Within vdW-DF-cx, PbSi3C2Ge2 [P3m1] is found to have a ΔEf of 0.21 eV/atom.
Within HSE, ScInGa2O6 [No. 146] is found to have a calculated min. direct gap of 4.315 eV.
AuScO2 [R-3m] was studied in PET-OMat-S (machine-learned potential), where its frequency of the lowest Γ-point optical mode (negative values denote imaginary frequencies) equals 100.9 1/cm.
Within r²SCAN, Sr2PdO3 [No. 71] (biaxially strained by +1.5% in the (100) plane) (remark: without LO-TO splitting) is found to have a maximum zone-center phonon frequency (no LO-TO splitting) of 567 1/cm.
Experiment gives Pd (Fm-3m) a Debye temperature of 270 K (resistivity, Bloch-Grüneisen fit, high-temperature value (theta/3 to theta)). Within GGA-PBEsol, hcp Pd [P63/mmc] is found to have an elastic Debye temperature θD of 263.8 K.
Within MACE-MPA-0 (machine-learned potential), rutile titania [No. 136] (uniaxial strain ε = +3% along [110]) is found to have an energy relative to the unstrained structure of 10.21 meV per atom and an axial stress under uniaxial loading (tensile positive) of 9.816 GPa.
Experimentally, InS (orthorhombic, Pnnm) has a smallest direct gap of 2.58 eV (single crystal, 10 K, optical absorption). InS [C2/m] was studied in LDA (VWN), where its calculated min. direct gap equals 1.275 eV.
Within GGA-PBE, Mg6SnZnSe8 [C2/m] (-2% biaxial strain in the (001) plane) is found to have an energy relative to the unstrained structure of 6.669 meV per atom and an average of the two in-plane principal stresses (tension taken as positive) of -2.512 GPa.
Within r²SCAN, ordered Hf0.5Zr0.5O2 [No. 7] (biaxially strained by -1% in the (001) plane) is found to have a unit-cell parameter a of 4.993 Å, a lattice parameter b of 5.201 Å, a c lattice constant of 5.101 Å, a crystal density of 8.368 g/cm³, a mean nearest-neighbor separation of 2.054 Å and a shortest bond length from O to its first coordination sphere of 2.015 Å.
Within GGA-PBE, ordered Sn0.125Ge0.125Si0.75 [No. 160] is found to have a ΔEf of 0.08 eV/atom.
When unstrained LaTiO3 (phase not stated) is measured, the saturation moment per atom is 0.0014 μB (4.2 K, weak ferromagnet). Within r²SCAN, lanthanum titanium trioxide (LaTiO3) [No. 156] (in the unit cell of LaYO3) is found to have a total magnetic moment per atom of 0.20 μB per atom.
Within GGA-PBE, ordered PtGe0.25Si0.75 [No. 6] ([010] axis strained by +1%, remaining dimensions unchanged) is found to have an electronic DOS in a window of about ±0.2 eV centered on the Fermi energy of 0.247 states/eV per atom, an energy relative to the unstrained structure of 1.166 meV per atom and an axial stress under uniaxial loading (tensile positive) of 2.234 GPa.
Within PET-MAD-S 1.6+D3(BJ) (machine-learned potential), ordered Sc0.5Al0.5N [No. 123] is found to have a frequency of the lowest Γ-point optical mode (negative values denote imaginary frequencies) of 194.7 1/cm.
Within GGA-PBEsol, barium indium oxide (Ba2In2O5) [No. 46] (uniaxial strain ε = -0.75% along [100]) is found to have an effective mass of electrons of 0.25 mₑ.
Within GGA-PBEsol, Na2NiCl4 [No. 141] (+4.5% (001) biaxial strain, out-of-plane dimension fixed) is found to have a mean nearest-neighbor separation of 2.419 Å, a shortest bond length from Ni to its first coordination sphere of 2.261 Å and a longest Ni–X distance (X = first-shell neighbor) of 2.261 Å.
Within LDA, L12 SiNi3 is found to have a mean Fermi velocity ⟨vF⟩ of 1.693 10⁵ m/s.
Within PBEsol+U, tungsten triselenide (WSe3) [No. 221] is found to have an electronic DOS in a window of about ±0.2 eV centered on the Fermi energy of 0.649 states/eV per atom.
HfZrCN [Pmm2] was studied in r²SCAN, where its electronic DOS in a window of about ±0.4 eV centered on the Fermi energy equals 0.342 states/eV per atom.
Within GGA-PBEsol, Pb3LaTa3O12 [R3m] is found to have a crystal density of 9.943 g/cm³, a mean nearest-neighbor separation of 2.062 Å, a unit-cell parameter a of 5.657 Å, a c lattice constant of 27.04 Å and an average Pb-site bond length (12 nearest neighbors) of 2.823 Å.
Within rev-vdW-DF2, chromium mononitride (CrN) [No. 187] is found to have an electronic DOS in a window of about ±0.2 eV centered on the Fermi energy of 0.696 states/eV per atom and a mean Fermi velocity ⟨vF⟩ of 3.308 10⁵ m/s.
Measurements on unstrained CsF (Fm-3m) find a band gap of 9.9 eV. Within HSE06@PBE, rocksalt caesium fluoride (biaxially strained by +1% in the (001) plane) is found to have a calculated E_gap of 7.44 eV.
Within GGA-PBE, Ca3F2Br4 [No. 139] is found to have a hole effective mass (harmonic mean over directions) of 2.009 mₑ.
InGa2P3 [Cc] was studied in PET-OMAD-S (machine-learned potential), where its cell volume per atom equals 21.7 Å³ per atom.
BaSrRu2O6 [Imm2] was studied in r²SCAN, where its total magnetic moment per atom equals 0.40 μB per atom.